Q: What does TM give for Si₂C₃ (I4̄m2, tetragonal)?
A: The mean atomic volume is 9.3 Å³/atom.

Task: estimate the MGGAC result for BaBi₂Te₄ (R3̄m, rhombohedral).
Answer: computed band-gap energy 1.23 eV

Q: What does PET-OMAD-S+D3(BJ) (machine-learned potential) give for InSbSSe₂ (P3m1, trigonal) (+3% shear, axes [112̄0] and [11̄00])?
A: The energy difference ΔE with respect to the unstrained lattice is 1.962 meV/atom and the shear stress is 0.872 GPa.

Task: estimate the HSE06 result for YIn₂GaN₄ (P4̄2m, tetragonal).
Answer: lowest zone-center optical phonon frequency (negative if imaginary) 127.6 cm-1

Task: estimate the rSCAN result for Hf₂CuIn (P4/mmm, tetragonal).
Answer: formation enthalpy -0.15 eV atom⁻¹

Q: What does optB88-vdW give for Ca₂LaTaO₆ (R3̄, rhombohedral) (external pressure of 5 GPa)?
A: The mean atomic volume is 14.0 Å³/atom.

Q: What does HSE06 give for W2NiSi (P4/mmm)?
A: The mean atomic volume is 13.6 Å³/atom.

Task: estimate the PBEsol result for YRu₂Ga₂B (P4/mmm, tetragonal) (remark: without LO-TO splitting).
Answer: highest-frequency Γ mode without LO–TO splitting 604 cm-1

Task: estimate the r²SCAN result for Ba₂SH₂ (P3̄m1, trigonal).
Answer: computed band-gap energy 2.44 eV

Q: What does N12-SX give for CaAlPO (P63mc)?
A: The computed band-gap energy is 3.21 eV.

Q: What does r²SCAN give for 2H-YCuO2 (P63/mmc)?
A: The strong-absorption edge at α = 10 × 10⁴ cm⁻¹ is 3.142 eV, the power reflection coefficient at 589 nm is 15.77 %, the 589 nm refractive index is 2.317, the 589 nm extinction coefficient is 0.000 and the 193 nm refractive index is 2.077.

Q: What does r²SCAN give for OsSi₄P₄ (P1, triclinic) (uniaxial [010] strain of +3%)?
A: The energy difference ΔE with respect to the unstrained lattice is 10.53 meV/atom and the uniaxial stress σ (positive in tension) is 6.614 GPa.

Task: estimate the MACE-MPA-0 (machine-learned potential) result for TaNbTi (Imma, orthorhombic).
Answer: mean atomic volume 18.0 Å³/atom

Task: estimate the r²SCAN+D3(BJ) result for CsK2RbAu2P2 (Pm) (+1% biaxial strain in the (001) plane).
Answer: computed band-gap energy 1.19 eV

Task: estimate the r²SCANh result for MoInOCl4 (C2).
Answer: largest single-site spin moment (m_max) 0.473 μ_B

Q: What does HISS give for Nb₃TiCN₂ (Imm2, orthorhombic)?
A: The mean atomic volume is 11.6 Å³/atom.

Q: What does LDA give for Cd₃HgSeS₂Te (Cm, monoclinic)?
A: The formation enthalpy is -0.47 eV atom⁻¹.

Task: estimate the TASK result for BaSrSn (F-43m).
Answer: electron effective mass 0.83 m0

Task: estimate the HSE06 result for InGa₃PSb₃ (P3m1, trigonal) (-3% [11̄00] uniaxial strain, lateral dimensions fixed) (remark: doubtful).
Answer: computed direct gap E_g,dir 0.267 eV

Q: What does LDA give for MgZrZn (P4/nmm) (+3.6% biaxial strain in the (001) plane)?
A: The computed band-gap energy is 0.00 eV.

Task: estimate the rev-vdW-DF2 result for L12 VRh₃.
Answer: mean atomic volume 13.5 Å³/atom
In the lab, it shows a volume of 13.55 Å³/atom (diffraction).

Task: estimate the MACE-MPA-0 (machine-learned potential) result for BaCa2Zn3O3S3 (R3).
Answer: polycrystalline shear modulus in the Voigt-Reuss-Hill approximation 29.14 GPa, Young's modulus (Voigt–Reuss–Hill average) 75.42 GPa, highest Γ-point phonon frequency of the simulation cell 487.8 cm-1, energy relative to the composition-weighted average of BaZnOS and CaZnOS in their P3m1 forms 0.181 meV/atom, Poisson's ratio (Hill) 0.294 and longitudinal sound velocity v_l (polycrystalline) 4.961 km/s

Task: estimate the r²SCAN result for RbNa₂H₃ (Immm, orthorhombic).
Answer: electron effective mass 0.68 m0

Task: estimate the PBEsol result for ScCu5 (F-43m).
Answer: N(E) within ~0.2 eV of E_F 0.598 states/eV per atom